First-principles data

Experiment gives In6Se7 (P21) at ambient pressure a volume of 25.55 Å³/atom (diffraction). We ran PET-MAD-S 1.6 (machine-learned potential) on monoclinic In6Se7 (indium selenide) in P2_1/m (at 1 GPa) and found that its volume is 25.6 Å³/atom.

When monoclinic WGe3O8 in C2 is calculated with DFT (PBEsol), the volume is 16.3 Å³/atom.

When monoclinic GeSiN2O in P2_1 (-3% biaxial strain in the (100) plane) is calculated with DFT (PBE), the mean electron effective mass is 0.43 m_e.

When monoclinic Sn2Ge3Si3 in Cm (+1% uniaxial strain along [100], other dimensions held) is calculated with vdW-DF2, the density of states within about 0.2 eV of the Fermi level is 0.071 states/eV per atom, the energy relative to the unstrained cell is 0.874 meV/atom and the uniaxial stress, positive in tension is 0.956 GPa.